Computed values

RPBE run on Sn3ZnO4 (Pm-3m) finished: density of states N(E) averaged over approximately E_F ± 0.4 eV = 0.176 states/eV per atom
GGA-PBE run on PbHfS3 (010) surface (Pnma), 7.6 Å film finished: ionization energy = 6.26 eV
DFT-LDA run on m-ZrO2 (001) surface, 7.8 Å film (remark: doubtful: it includes the strain energy of another functional's geometry) finished: specific surface energy = 1.77 J m-2 [experimental value: ZrO2 (monoclinic, P21/c): mean surface energy = 2.9 J/m² (surface enthalpy, hydrated surface, averaged over facets, calorimetry on nanoparticles)]
GGA-PBEsol run on GaSb (100) surface (I-4m2), 10.9 Å film finished: electron work function = 4.40 eV [experimental value: GaSb (F-43m): work function = 4 eV (single crystal, (100) face, p-type)]
HSE06@PBE run on BiSbSeTe2 (R3m), two-dimensional structure, 2 layers (remark: doubtful) finished: ionization energy = 4.80 eV
r²SCAN run on NiCu2 (010) surface (Immm), 8.8 Å film finished: electron work function = 4.77 eV
PET-OMat-S (machine-learned potential) run on CoAl7 (P-1), nickel dopant on a cobalt site, 1 in 4 finished: substitution energy E_sub = -0.18 eV
GGA-PBEsol run on Sr2HfZrO6 (C2/m), neutral interstitial lithium atom, 30-atom cell, from the pure elements finished: formation energy E_f = 2.20 eV
r²SCAN run on RhNiAl2 (110) surface (P4/mmm), 4.1 Å film finished: specific surface energy = 1.92 J m-2
GGA-PBEsol run on Ti3NbN4 (P4/mmm), (110) surface, 8.6 Å film (remark: doubtful: it includes the strain energy of another functional's geometry) finished: specific surface energy = 1.57 J m-2
r2SCAN+rVV10 run on YScSiO5 (C2), neutral Y interstitial, 32-atom cell finished: calculated largest E_g near the Fermi energy = 4.042 eV, calculated energy gap between occupied and unoccupied states = 0.307 eV
DFT-LDA run on Bi3SbSe6, neutral Bi vacancy (site 2 of 3) in a sheet, 20-atom cell (remark: doubtful: the moment doesn't fit the electron count, so bands are partly filled on this k-mesh) finished: cell spin magnetic moment = 0.761 Bohr magnetons, max. atomic spin moment m_s = 0.110 Bohr magnetons
GGA-PBE run on MgTa2O6 (P4_2/mnm), hafnium dopant on a tantalum site, 1 in 8 (remark: doubtful: it includes the strain energy of another functional's geometry) finished: substitution energy E_sub = 0.59 eV
PET-MAD-S 1.6 (machine-learned potential) run on ordered Ta0.25Nb0.75N (100) surface (Imm2), 5.9 Å film finished: specific surface energy = 2.60 J m-2
PBE+D3 run on HgGeBr5Cl, two-dimensional structure (remark: doubtful) finished: EA = 5.26 eV
GGA-PBEsol run on ordered Zr0.5Ti0.5C (010) surface (Pmmn), 6.8 Å film finished: electron work function = 4.16 eV
rigid-ion Morse (force field) run on ZnSnO3 (100) surface (C2/m), 6.3 Å film finished: specific surface energy = 1.00 J m-2
PET-OMat-S+D3(BJ) (machine-learned potential) run on 3R-ZrCl2 (R3m) finished: average volume per atom = 21.0 Å3/atom [experimental value: volume = 21.33 Å³/atom (diffraction)]
HSE06@PBE run on GaAlPAs (11-20) surface (P3m1), 9.8 Å film finished: EA = 3.63 eV
HSE06@PBE run on Ge3Si (P63mc) finished: calculated E_g = 0.63 eV
WC run on Bi2Sb2Se3Te3, two-dimensional structure (remark: doubtful) finished: ionization energy = 5.62 eV
DFT-LDA run on BiSb3SeTe5 (Cm), neutral selenium antisite on the tellurium site (site 2 of 5), 30-atom cell, from the pure elements (remark: doubtful: it includes the strain energy of another functional's geometry) finished: formation energy E_f = -0.15 eV
GGA-PBEsol run on fcc Al (311) surface, 10.9 Å film finished: specific surface energy = 1.15 J m-2 [experimental value: Al (Fm-3m): mean surface energy = 1.08 J/m² (solid at melting point)]
GGA-PBEsol run on Co2AsI (11-20) surface (P-6m2), 5.4 Å film finished: density of states N(E) averaged over approximately E_F ± 0.2 eV = 0.834 states/eV per atom